Computed values

| formula | space group | case | observed | functional | remark | result |
|---|---|---|---|---|---|---|
| FeSi-type ruthenium monosilicide | #198 | - | - | PET-MAD-S 1.6 (machine-learned potential) | - | volume 13.1 Å³ per atom |
| ZrPtS₄ | #10 | - | - | PBE+D3(BJ) | - | calculated band gap 0.59 eV |
| osmium disulfide (100) | #58 | 9.0 Å film | - | r2SCAN | - | work function 4.94 eV |
| cubic Li3Bi | Fm-3m | Pb substituting for Li (next to 4 Bi and 4 Li), 1 in 24 | - | r2SCAN | - | calculated gap between filled and empty levels 0.000 eV |
| SrPbNb2O6 | P4/mmm | In substituting for Pb, 1 in 4 | - | PBE | - | substitution energy -0.87 eV |
| TiPdSi₂ (010) | #11 | 3.5 Å film | - | PBEsol | - | surface energy 1.58 J/m² |
| YSc₂In₂N₅ (100) | #12 | 18.7 Å film | - | SevenNet-l3i5+D3(BJ) (machine-learned potential) | - | surface energy 2.03 J/m² |
| In2GaAlP4 | Cm | C substituting for P (site 4 of 8), 12.5% C | - | PBEsol | - | lattice constant a 25.90 Å; lattice constant b 3.831 Å; lattice constant c 6.870 Å; mean distance from the doped site to its 4 nearest neighbours 2.118 Å; change in volume per atom -6.457 % |
| Hg₂PBr (112̄0) | #160 | 6.5 Å film | - | PW91 | - | ionization potential 5.82 eV |
| α-quartz germanium dioxide (0001) | #154 | 5.6 Å film | - | LDA | - | ionization potential 8.26 eV |
| ZrTi₃O₈ (010) | #65 | 10.0 Å film | - | PBE | - | surface energy 0.72 J/m² |
| IGZO | #160 | P_{O} (next to 1 Ga and 3 In), 1 in 16 | - | PBEsol | - | net spin moment of the cell 0.999 μB; largest spin moment on one atom 0.438 μB |
| SiGe₇ | #215 | - | - | r²SCAN+rVV10 | doubtful: it includes the strain energy of another functional's geometry | energy of mixing from Si and Ge in the Fd-3m structure 5.484 meV/atom |
| CaCdF₄ (112̄0) | #166 | 3.8 Å film | - | PET-MAD-S 1.6 (machine-learned potential) | - | surface energy 0.63 J/m² |
| CdSiS₃ | #156 | - | - | PBE+D3(BJ) | without LO-TO splitting | top optical phonon 478 cm⁻¹ |
| Cs2AuCuO2 | C2/m | (010) surface, 11.6 Å film | - | PBEsol+U | - | ionization potential 2.35 eV |
| α-germanium selenide | - | free-standing 2D crystal, 4 layers | GeSe (Pnma): electron affinity 4.27 eV (ionisation energy less the band gap) | HSE06@PBE | - | electron affinity 3.51 eV |
| indium oxide | - | (0001) surface slab, about 10 Å thick | - | revTPSS | - | ionization potential 6.39 eV |
| Hf₂VN₃ | #164 | Zr_{Hf} (site 1 of 2), 25% Zr | - | MS2 | - | density of states within about 0.4 eV of the Fermi level 0.464 states/eV per atom |
| WSeTe | #186 | free-standing 2D crystal, 2 layers | - | r²SCAN+D3(BJ) | - | mean electron mass 0.36 electron masses |
| ThS₃ | #11 | - | - | r²SCAN+D3(BJ) | - | calculated band gap 2.23 eV |
| CoNiAl₂ | #123 | - | - | PBEsol | - | energy of formation -0.61 eV per atom |
| In₄SnPb₃ | #121 | - | - | rev-vdW-DF2 | doubtful: it includes the strain energy of another functional's geometry | energy of mixing from InSn and InPb in the I-4m2 structure -5.329 meV/atom |
| NbMoAs₄ (100) | #12 | 4.2 Å film | - | PBEsol | - | work function 4.27 eV |